DFT results

## PdPtK4 (R-3m)
r²SCAN+rVV10+SOC results
calculated lowest direct bandgap: 0.951 eV

## 1T-SnSSe, 2D sheet, layer count 4
PBE+D3 results
calculated lowest direct bandgap: 0.977 eV

## anatase TiO2 (I41/amd)
r²SCAN+rVV10 results
calculated lowest direct bandgap: 2.955 eV
lab value: smallest direct gap = 3.98 eV (anatase, experiment quoted from earlier work)

## (0 1 0)-oriented ordered Sc0.6In0.4N surface (Immm), thickness t = 9.1 Å
PBEsol results
calculated lowest direct bandgap: 1.222 eV

## HfO2 (Pca21)
PBE results
calculated lowest direct bandgap: 4.582 eV
lab value: HfO2 (monoclinic, P21/c): smallest direct gap = 5.61 eV (powder, 300 K, diffuse reflectance)

## (1 0 0)-oriented GaAl2PAs2 surface (Imm2), thickness t = 7.9 Å
HSE06@PBE results
calculated lowest direct bandgap: 2.320 eV

## (1 1 0)-oriented ordered In0.5Al0.5N surface (I-42d), thickness t = 6.7 Å
PBE0@PBE results
calculated lowest direct bandgap: 3.015 eV
lab value: In0.5Al0.5N (alloy, wurtzite, P63mc): optical gap = 2.56 eV (film, sputtered on sapphire, degenerate n-type 10^20-10^21 cm-3, Burstein-Moss shifted)

## monoclinic Ga2S3 (Cc)
GLLB-SC results
calculated lowest direct bandgap: 3.055 eV
lab value: band gap = 2.8 eV

## GaAl2P3 (P3m1), (11-20) surface, 3.9 Å film
HSE06@PBE results
calculated lowest direct bandgap: 3.038 eV

## (0 1 0)-oriented ordered CdS0.75Se0.25 surface (Cm), thickness t = 8.5 Å
PBE+D3 results
calculated lowest direct bandgap: 1.956 eV

## In2AlP3 (P3m1), (11-20) surface, 8.1 Å film
PBE results
calculated lowest direct bandgap: 1.655 eV

## ordered Ge0.5Si0.5O2 (Cmmm)
PBEsol+D3(BJ) results
calculated lowest direct bandgap: 2.430 eV

## BiSbSe2I2 (Pmc21)
r²SCAN+rVV10 results
calculated lowest direct bandgap: 1.705 eV

## KI, (001)-oriented film, approximately 10 Å thick, with Rb on the outermost K sites
HSE06 results
calculated lowest direct bandgap: 4.949 eV

## (1 0 0)-oriented Mg3H2Cl4 surface (I4/mmm), thickness t = 3.6 Å
PBE+D3 results
calculated lowest direct bandgap: 4.179 eV

## (1 1 0)-oriented chalcopyrite GaLiTe2 surface, thickness t = 9.1 Å
HSEsol results
calculated lowest direct bandgap: 2.683 eV
lab value: bulk GaLiTe2 (chalcopyrite, I-42d): band gap = 2.31 eV

## rutile-type SiO2
HSE06@PBE results
calculated lowest direct bandgap: 7.158 eV
lab value: optical gap = 8.75 eV (single crystal, 290 K, optical absorption threshold)

## HgP4 (P21/c)
r²SCAN+rVV10 results
calculated lowest direct bandgap: 0.753 eV

## SbScSe2Te (R3m)
HSE06 results
calculated lowest direct bandgap: 0.754 eV

## HfSeS (P3m1)
LDA results
calculated lowest direct bandgap: 1.371 eV

## HfSr2O4 (Pbam)
PBE0@PBE results
calculated lowest direct bandgap: 5.836 eV

## KO3Br, (11-20)-oriented film, approximately 12 Å thick, with S on the outermost O sites
PBE0@PBE results
calculated lowest direct bandgap: 5.301 eV

## GeBi2Te4 (R-3m), 2D sheet, 1-layer-thick film
r²SCAN+rVV10 results
calculated lowest direct bandgap: 1.262 eV
lab value: bulk GeBi2Te4 (R-3m): band gap = 0.23 eV

## chalcopyrite BeSiAs2 (I-42d), (110) surface, 7.5 Å film
HSE06@PBE results
calculated lowest direct bandgap: 1.697 eV